Calculations on tri-alpha-PbO2-type O6Ta2Zn with HSE06 with spin-orbit coupling where it matters, over all directions yield an electron effective mass m* of 1.94 m₀.

Calculations on O7Ru2Sr3 in Cmc21 with r2SCAN (remark: the magnetic order is undecided) yield a maximum atomic magnetic moment μ_max of 1.12 μB, a magnetization of 0.30 T, a Fermi-level spin polarization magnitude of 100 % and an energy of the lowest non-ferromagnetic order relative to the ferromagnetic state of 0.0 meV per magnetic atom.

Calculations on RhZr in Pnma with r2SCAN yield a volume of 18.1 Å³/atom. In the lab, RhZr (Pnma) shows a volume of 19.66 Å³/atom (diffraction).

Calculations on B16Ca7LiO48Zr8 in P1 with PBE0 yield a ΔEf of -2.99 eV atom⁻¹.

Calculations on Ag2BeSe4Sn in I-4 with r2SCAN+rVV10 yield a ΔEf of -0.43 eV atom⁻¹.

Calculations on Ag2Ba3S4 in C2/m with HSE06 yield a hole Fermi surface complexity factor (HSE06) of 2.7, a hole mass mh along the lowest-mass direction with the HSE06 hybrid functional of 0.54 m₀, a maximum effective mass of holes over all directions with the HSE06 hybrid functional of 6.94 m₀, a minimum vertical separation between the two highest valence bands near the VBM (HSE06) of 0.04 eV, an assured hole Fermi surface complexity factor (HSE06) of 2.7 and an assured hole DOS mass mdh calculated with the HSE06 hybrid functional of 2.30 m₀.

Calculations on Fe2Ir in I4/mmm (elements: metals) with r2SCAN yield a formation energy E_f of the most favorable swap defect between two different elements of 0.69 eV.

With HSE06, we obtain for Al7O48TiW12 in P1 a calculated direct band gap of 2.38 eV.

Calculations on Ba2CeO4 in Pbam with r2SCAN yield a total magnetic moment per atom of 0.00 μB per atom.

With r2SCAN, we obtain for GaLaOSe2 in Pca21 a donor level depth EC − ED (hydrogenic model) of 118.7 meV, an orbit radius of a donor electron in the hydrogenic model of 4.0 Å and a static permittivity εs in the screened Coulomb potential of a point charge of 15.6.

Calculations on ZnIn2S4 in I-4 with HSE06 yield a calculated direct band gap of 2.65 eV and a calculated band gap with SOC of 2.62 eV. Experimentally, ZnIn2S4 (P63mc) has a band gap of 2.46 eV (powder, diffuse reflectance). Experimentally, ZnIn2S4 (phase not stated) has a band gap of 2.99 eV (single crystal, 91 K).

With r2SCAN+rVV10, we obtain for the (10-12) Rh3Y surface in P63/mmc a work function Φ of 3.89 eV.